DFT results

When Cu(Co) in MnCoPt6 intermetallic [P4/mmm, no. 123] (1 in every 4 substituted) is calculated with r2SCAN meta-GGA (remark: not the ground state), the a is 3.884 angstrom, the c-axis length is 7.809 angstrom, the ⟨dNN⟩ (dopant site, 12-fold coordination) is 2.746 angstrom and the volume change per atom is -0.015 %.
We ran r2SCAN meta-GGA on Ir(Pt) (next to 1 Al, 2 Ge, 4 Pt and 4 Sc) in scandium platinum aluminum germanide Sc2Pt4AlGe [Amm2, no. 38] (1 in every 12 substituted) and found that its a is 7.174 angstrom, its cell length b is 3.517 angstrom, its c-axis length is 10.44 angstrom, its ⟨dNN⟩ (dopant site, 11-fold coordination) is 2.838 angstrom and its volume change per atom is -0.272 %.
When IrCo2Ni intermetallic [P-6m2, no. 187] is calculated with r2SCAN meta-GGA, the a is 2.601 angstrom, the c-axis length is 8.153 angstrom, the crystal density is 12.82 g/cm3, the average nearest-neighbor distance is 2.498 angstrom and the minimum atomic pair distance r_min is 2.465 angstrom.
We ran r2SCAN+D3(BJ) on P(S) (site 2 of 5) in Nb2S5Te3W2 [Cm, no. 8] (1 in every 10 substituted) and found that its a is 26.26 angstrom, its cell length b is 3.399 angstrom, its c-axis length is 5.822 angstrom, its ⟨dNN⟩ (dopant site, 3-fold coordination) is 2.384 angstrom and its volume change per atom is -0.169 %.
We ran r2SCAN meta-GGA on Cd7S2Te5 [R3m, no. 160] and found that its a is 4.499 angstrom and its c-axis length is 77.27 angstrom.
We ran HSE06 hybrid DFT on N2SeZr2 [P6_3/mmc, no. 194] and found that its a is 3.638 angstrom, its c-axis length is 13.20 angstrom, its crystal density is 6.353 g/cm3, its average nearest-neighbor distance is 2.295 angstrom and its minimum atomic pair distance r_min is 2.143 angstrom. Experimentally, N2SeZr2 (P63/mmc) has a = 3.64, c = 13.164 Å.
When Zr4C2SbS [P-6m2] is calculated with r2SCAN meta-GGA, the a is 3.438 angstrom and the c-axis length is 13.11 angstrom.
When Cl(S) (site 2 of 3) in S3Se5Zn8 [R3m, no. 160] (1 in every 9 substituted) is calculated with r2SCAN meta-GGA, the a is 3.960 angstrom, the c-axis length is 77.30 angstrom, the ⟨dNN⟩ (dopant site, 4-fold coordination) is 2.599 angstrom and the volume change per atom is 1.661 %.
We ran r2SCAN meta-GGA on elpasolite CrF6NaRb2 and found that its a is 8.393 angstrom. In experiments on it, a = 8.418 Å (cubic elpasolite).
We ran DFT (PBEsol) on titanium dioxide [P3_121, no. 152] and found that its a is 5.707 angstrom and its c-axis length is 6.269 angstrom.
When As3Ga3InSb [R3m, no. 160] is calculated with r2SCAN meta-GGA, the a is 4.157 angstrom and the c-axis length is 41.20 angstrom.
We ran r2SCAN meta-GGA on Au(Si) in zinc silicate-II (1 in every 4 substituted) and found that its a is 7.037 angstrom, its c-axis length is 6.706 angstrom and its volume change per atom is 4.358 %.